Benchmark for C10H8Hg2N6S4 (C2/c)

### Volume
| source | value | notes |
|---|---|---|
| lab | 14.19 Å³/atom | 100 K, diffraction |
| r²SCAN+rVV10 | 13.82 Å³/atom | calculated |